When B2NP (space group P-4m2) (-0.5% biaxial strain in the (001) plane) is calculated with PBEsol, the elastic stiffness coefficient c13 is 128.8 GPa, the elastic stiffness coefficient c33 is 489.5 GPa, the elastic stiffness coefficient c44 is 243.7 GPa, the E_strained − E_unstrained is 0.698 meV per atom, the direction-averaged in-plane stress σip (positive for tension) is -2.588 GPa and the Voigt-Reuss-Hill Poisson ratio ν_VRH is 0.159.

We ran PBEsol on B1 CaTe (pressure: 6 GPa) and found that its lattice thermal conductivity at 300 K, averaged over x, y and z is 32.52 W/mK and its κl,avg (300 K, no isotope scattering) is 36.27 W/mK.

We ran AM05 on SiOs (space group Pm-3m) and found that its K0 is 326 GPa.

Experiment gives unstrained NaCl (Fm-3m) a band gap of 8.6 eV (298 K). We ran LDA on NaCl (uniaxial [110] strain of +1.6%, laterally clamped) and found that its theoretical minimum vertical band gap is 4.689 eV.

When β-AlLi is calculated with r2SCAN, the electronic DOS in a window of about ±0.2 eV centered on the Fermi energy is 0.135 states/eV per atom, the Drude ħω_p (rms average over x, y and z) is 2.511 eV and the ⟨ρλ⟩ (orientational average) is 43.23 10⁻¹⁶ Ω m².

We ran PBEsol on TiRuAgAl (space group I-4m2) and found that its electronic DOS in a window of about ±0.2 eV centered on the Fermi energy is 0.666 states/eV per atom, its Fermi-surface average of vF is 3.418 10⁵ m/s, its elastic stiffness coefficient c11 is 195.8 GPa, its elastic stiffness coefficient c12 is 204.0 GPa, its elastic stiffness coefficient c13 is 129.6 GPa and its elastic stiffness coefficient c33 is 240.8 GPa.

We ran PBEsol on ZnMg3O4 (space group I4/mmm) (under biaxial strain of +1.2% in the (001) plane) and found that its S-wave velocity of the polycrystalline material is 4.876 km/s and its ΘD (elastic) is 756.5 K.

When MoP (space group I41md) is calculated with PBEsol, the elastic stiffness coefficient c13 is 167.6 GPa, the elastic stiffness coefficient c33 is 326.5 GPa, the elastic stiffness coefficient c44 is 111.8 GPa, the Voigt-Reuss-Hill Poisson ratio ν_VRH is 0.284, the polycrystalline longitudinal sound velocity is 7.345 km/s and the S-wave velocity of the polycrystalline material is 4.036 km/s.

Experiment gives VB2 (P6/mmm) a bulk modulus of 262 GPa (high-pressure X-ray diffraction). When hexagonal VB2 is calculated with PET-OMat-S (machine-learned potential), the K0 is 275 GPa.

In the lab, BN (F-43m) at ambient pressure shows a C44 of 480 GPa. In the lab, BN (cubic (c-BN), F-43m) at ambient pressure shows a C11 of 820 GPa and a C12 of 190 GPa. In the lab, BN (cubic, F-43m) at ambient pressure shows a shear modulus of 409 GPa and a Young's modulus of 850 GPa (ceramic, 298 K). We ran PBEsol on zinc-blende BN (pressure: 5 GPa) and found that its Voigt–Reuss–Hill shear modulus is 398.2 GPa, its Hill Young's modulus EH is 899.8 GPa, its elastic stiffness coefficient c11 is 815.7 GPa, its elastic stiffness coefficient c12 is 199.7 GPa and its elastic stiffness coefficient c44 is 472.9 GPa.

We ran PBEsol on Mg2CaN2 (space group P-3m1) (under biaxial strain of -2.4% in the (0001) plane) and found that its (0001) out-of-plane strain is 1.663 %.

We ran r2SCAN on IrCu (space group P4/mmm) (remark: doubtful: it includes the strain energy of another functional's geometry) and found that its alloy formation energy referenced to the Fm-3m phases of iridium and copper is 274.1 meV per atom.